{"compound": "HfTiAu2", "space_group": "C2/m", "system": "+1.2% uniaxial strain along [100]", "method": "r²SCAN", "a [Å]": 9.478, "cell length b [Å]": 6.217, "unit-cell parameter c [Å]": 6.831, "density [g/cc]": 14.14, "⟨dNN⟩ [Å]": 2.852, "smallest first-neighbour distance of hafnium [Å]": 2.868}
{"compound": "Ti2MnAu2CoAl2", "space_group": "P-4m2, tetragonal", "method": "GGA-PBEsol", "remark": "doubtful", "near-Fermi-level density of states (DOS, window half-width ≈ 0.2 eV) [states/eV per atom]": 0.519, "highest spin moment of any atom [Bohr magnetons]": 1.066}
{"compound": "Nb3IrPdIn3", "space_group": "P-6, hexagonal", "method": "SevenNet-l3i5 (machine-learned potential)", "Hill shear modulus [GPa]": 29.63, "isotropic Young's modulus in the Voigt–Reuss–Hill (VRH) scheme [GPa]": 83.15, "stiffness matrix element C11 [GPa]": 183.5, "stiffness matrix element C12 [GPa]": 124.9, "stiffness matrix element C13 [GPa]": 129.1, "stiffness matrix element C33 [GPa]": 156.2}
{"compound": "Hf3Ti2In3", "space_group": "Immm, orthorhombic", "method": "MACE-MPA-0 (machine-learned potential)", "incompressibility [GPa]": 108}
{"compound": "SrTaO3", "space_group": "I4/mcm, tetragonal", "system": "+0.5% strain applied along the [110] axis", "method": "r²SCAN", "volume per atom [Å^3/atom]": 13}
{"compound": "SrHOI", "space_group": "P63mc, hexagonal", "method": "SevenNet-0 (machine-learned potential)", "volume per atom [Å^3/atom]": 23}
{"compound": "Ta6W5Mo", "space_group": "Immm, orthorhombic", "method": "EAM (force field)", "Hill shear modulus [GPa]": 100.7, "isotropic Young's modulus in the Voigt–Reuss–Hill (VRH) scheme [GPa]": 264.7, "νH": 0.315, "polycrystalline longitudinal elastic wave velocity vl [km s⁻¹]": 4.634, "speed of sound (shear waves, polycrystal) [km s⁻¹]": 2.409, "θD from the mean sound velocity [K]": 313.7}
{"compound": "SnGe3SSe3", "space_group": "Cm, monoclinic", "method": "GGA-PBEsol", "volume per atom [Å^3/atom]": 22}
{"compound": "C4H5BrN2O", "space_group": "P-1, triclinic", "method": "HSE06+D3(BJ)", "computed min. direct gap [eV]": 5.234, "harmonic mean of the directional hole effective masses [m₀]": 3.083}
{"compound": "SiO2", "space_group": "P1", "expt.": "volume = 14.74 Å³/atom (diffraction)", "method": "non-SCC DFTB (tight binding)", "volume per atom [Å^3/atom]": 16}
{"compound": "Al6P3AsSb2", "space_group": "P3m1", "system": "on the lattice of Ga6P3AsSb2", "method": "HSE", "computed min. direct gap [eV]": 1.308}
{"compound": "Ga6Se5S", "space_group": "P3m1", "method": "PET-OMAD-S+D3(BJ) (machine-learned potential)", "Hill shear modulus [GPa]": 23.67, "isotropic Young's modulus in the Voigt–Reuss–Hill (VRH) scheme [GPa]": 59.17, "stiffness matrix element C11 [GPa]": 101.2, "stiffness matrix element C12 [GPa]": 30.14, "stiffness matrix element C13 [GPa]": 15.09, "stiffness matrix element C33 [GPa]": 53.84}
{"compound": "1T-ZrS2", "expt.": "bulk modulus = 32.7 GPa (powder, synchrotron XRD without pressure medium)", "method": "rev-vdW-DF2", "incompressibility [GPa]": 37}
{"compound": "Mg3NbIr4", "space_group": "Cmmm, orthorhombic", "method": "r²SCAN", "volume per atom [Å^3/atom]": 15}
{"compound": "InAlWO6", "space_group": "P-31c, trigonal", "system": "(11-20) plane strained biaxially by -1.2%", "method": "r²SCAN", "out-of-plane strain normal to (11-20) [%]": 0.907}
{"compound": "Rb2K2AuBr2Cl", "space_group": "P2/m, monoclinic", "system": "(001) plane strained biaxially by +2.4%", "method": "revPBE0", "computed min. direct gap [eV]": 4.615}